First-principles data

[GLLB-SC] CdHgZn2Te4 (Cm): mh* (harmonic average over directions) = 0.139 m_0
[PBEsol] Ti3Sn (Pm-3m), +1% uniaxial strain along [111], other dimensions held (remark: doubtful): average vF = 1.888 10⁵ m/s
[MGGAC] D03 Cu3Al, -1% biaxial strain in the (111) plane: D(E) averaged from about 0.2 eV below to about 0.2 eV above EF = 0.253 states/eV per atom, average vF = 12.24 10⁵ m/s
[PBEsol] RbO (Immm): mass per unit volume = 3.885 g/cm3, average distance from each atom to its closest neighbor = 2.148 Å, cell parameter a = 4.166 Å, cell length b = 5.931 Å, c = 7.021 Å, mean distance between the rubidium site and the 6 closest atoms = 2.815 Å [experimental value: density 3.65 g/cm³ (273 K), a = 4.201 Å (experimental cell quoted from Crystal Structures 1, on the paper's own axes)]
[BLYP] Sr2TiNbO6 (I4/m): D(E) averaged from about 0.2 eV below to about 0.2 eV above EF = 0.224 states/eV per atom
[r2SCAN] Ta3Mo2WB6 (C2, #5): volume = 10.8 Å3/atom
[r²SCAN+D3(BJ)] BiSeBr (P21/m, #11): cell parameter a = 6.362 Å, cell length b = 4.140 Å, c = 7.309 Å, mass per unit volume = 6.347 g/cm3, average distance from each atom to its closest neighbor = 2.898 Å, Br–neighbour distance averaged over the 3 closest atoms = 3.083 Å [experimental value: BiSeBr (Pnma): density 6.94 g/cm³ (298 K, X-ray)]
[rev-vdW-DF2] HgGaI (P3m1, #156): lowest zone-centre optic mode frequency (negative when imaginary) = 56.19 1/cm